Simulation summary

When Ti2TaCo6Al3 (space group Pmm2) is calculated with GGA-PBEsol, the enthalpy of formation is -0.36 eV per atom.

We ran DFT-LDA on GaAlN2 (space group P3m1) (P3m1 order with 50% unlike pairs) and found that its calculated electronic band gap is 2.80 eV.

When NaLiTa2O6 (space group Amm2) is calculated with MACE-MPA-0+D3(BJ) (machine-learned potential), the enthalpy of formation is -2.82 eV per atom.

We ran GGA-PBEsol on ordered Na0.75Li0.25I (space group P-43m, No. 215) and found that its bulk elastic modulus is 12 GPa.

We ran GW (G0W0 from PBEsol) on ordered Hf0.75Zr0.25O2 (space group P-42m, No. 111) (-3.6% biaxial strain in the (001) plane) and found that its calculated electronic band gap is 5.96 eV.

Measurements on Fe (Im-3m) find a saturation moment per atom of 2.2 μB (bcc, 0 K). When bcc Fe (space group Im-3m, No. 229) is calculated with GGA-PBE, the magnetic moment per atom is 2.17 μ_B/atom.

We ran GGA-PBE on Au2PbPSb (space group Amm2, No. 38) (+1.5% biaxial strain in the (001) plane) and found that its DOS near EF (about ±0.2 eV) is 0.420 states/eV per atom, its strain energy is 3.528 meV/atom and its direction-averaged in-plane stress σip (positive for tension) is 1.334 GPa.

In experiments on Cu2MnSn (Fm-3m), the saturation moment per atom is 1.028 μB (saturation magnetisation). When Cu2MnSn (space group Cmcm, No. 63) is calculated with DFT-LDA, the magnetic moment per atom is 0.92 μ_B/atom.

We ran PBE+D3(BJ) on Hf2ZrSe4Te2 (space group C2/m, No. 12) (+4.5% biaxial strain in the (100) plane) and found that its calculated electronic band gap is 0.00 eV.

When Ti3WIrCu5 (space group Amm2, No. 38) (at 8 GPa) is calculated with r2SCAN meta-GGA, the lattice constant a is 4.334 Å, the cell length b is 4.316 Å, the c is 14.10 Å, the mass density is 10.54 g/cc and the mean NN distance is 2.541 Å.

When LiVF5 (space group C2/c, No. 15) (spins ferromagnetic) is calculated with GGA-PBE, the magnetic moment per atom is 0.14 μ_B/atom.

When Ti4Fe2CN (space group P-3m1) is calculated with r2SCAN meta-GGA, the DOS near EF (about ±0.2 eV) is 0.528 states/eV per atom, the spin polarization P close to the Fermi level is -1.90 % and the largest atomic spin magnetic moment is 1.893 μ_B.

We ran WC on GaBP2 (space group P3m1) and found that its calculated electronic band gap is 0.18 eV.

Experimentally, unstrained Si3N4 (P63/m) has a volume of 10.39 Å³/atom (150 K, diffraction). When willemite-II Si3N4 (-2% uniaxial strain along [111]) is calculated with PET-OMAD-S (machine-learned potential), the cell volume per atom is 9.5 A^3/atom.

When In3GaN4 (space group Cm) is calculated with PET-OMat-S (machine-learned potential), the enthalpy of formation is -0.07 eV per atom.

When V2W5N7 (space group Amm2, No. 38) (+1.5% shear strain between [010] and [001]) is calculated with GGA-PBE, the mean NN distance is 2.149 Å, the smallest first-neighbour distance of vanadium is 2.137 Å and the maximum distance from V to its first-shell neighbors is 2.159 Å.

When ordered W0.5Mo0.5Se2 (space group P-3m1, No. 164) (+1.5% biaxial strain in the (0001) plane) is calculated with GFN1-xTB (tight binding), the strain energy is 4.710 meV/atom and the direction-averaged in-plane stress σip (positive for tension) is 2.526 GPa.

We ran r2SCAN meta-GGA on NbTiSi4 (space group C2/m, No. 12) (+0.75% biaxial strain in the (001) plane) and found that its lattice constant a is 13.91 Å, its cell length b is 3.556 Å, its c is 7.141 Å, its mass density is 4.761 g/cc, its mean NN distance is 2.495 Å and its smallest first-neighbour distance of silicon is 2.353 Å.

When ReIrCu2N6 (space group R-3, No. 148) (at 4 GPa) is calculated with PET-OMAD-S (machine-learned potential), the cell volume per atom is 10.0 A^3/atom.

As measured, GeBi2Te4 (R-3m) has a volume of 29.61 Å³/atom (diffraction). When GeBi2Te4 (space group R-3m) is calculated with r2SCAN+rVV10, the cell volume per atom is 32.5 A^3/atom.

When HfWSi4 (space group P2/c, No. 13) is calculated with GGA-PBEsol, the mean distance between the tungsten site and the 10 closest atoms is 2.693 Å.

When Pb4SSe3 (space group Pmm2) is calculated with DFT-LDA, the calculated electronic band gap is 0.23 eV.

When ordered Zr0.5Ti0.5Si0.5Ge0.5 (space group Pm, No. 6) (at 3 GPa) is calculated with DFT-LDA, the lattice constant a is 5.121 Å, the cell length b is 3.685 Å, the c is 6.701 Å, the mass density is 6.298 g/cc, the mean NN distance is 2.536 Å and the smallest first-neighbour distance of silicon is 2.452 Å.

We ran GGA-PBEsol on Mo6PtAl (space group Pm-3, No. 200) (-3% uniaxial strain along [110]) and found that its calculated electronic band gap is 0.00 eV.

We ran rev-vdW-DF2 on PbZnS2 (space group R-3m) (-1.5% biaxial strain in the (0001) plane) and found that its strain energy is 3.183 meV/atom and its direction-averaged in-plane stress σip (positive for tension) is -1.307 GPa.

As measured, unstrained AlSb (cubic, F-43m) has a density of 4.26 g/cm³ (298 K). We ran GGA-PBEsol on AlSb (-1.5% uniaxial strain along [001]) and found that its mass density is 4.257 g/cc, its mean NN distance is 2.661 Å, its smallest first-neighbour distance of antimony is 2.661 Å, its maximum distance from Sb to its first-shell neighbors is 2.661 Å and its average strain perpendicular to the loading direction is 0.514 %.

We ran DFT-LDA on NbW3Se8 (space group Pmm2, No. 25) (remark: doubtful) and found that its DOS near EF (about ±0.4 eV) is 0.271 states/eV per atom.

When SnSi2Ge3 (space group Imm2, No. 44) (-2.4% biaxial strain in the (001) plane) is calculated with r2SCAN meta-GGA, the calculated min. direct gap is 0.825 eV.

When corundum-type Lu2S3 is calculated with GGA-PBEsol, the cell volume per atom is 23.1 A^3/atom.

We ran GGA-PBE on HfNbC2 (space group P4/mmm, No. 123) and found that its DOS near EF (about ±0.2 eV) is 0.304 states/eV per atom, its average Fermi velocity is 6.936 10⁵ m/s, its Hill shear modulus is 202.3 GPa, its aggregate Young's modulus Y (VRH) is 486.0 GPa, its single-crystal elastic constant C11 is 524.9 GPa and its single-crystal elastic constant C12 is 171.8 GPa.

When ordered W0.25Mo0.75 (space group Pmma, No. 51) (+2.4% uniaxial strain along [001]) is calculated with PET-MAD-S 1.6 (machine-learned potential), the cell volume per atom is 16.0 A^3/atom.

When In4GaAlP6 (space group Cm, No. 8) (-1.5% uniaxial strain along [100]) is calculated with HSE06 hybrid DFT, the calculated min. direct gap is 1.945 eV.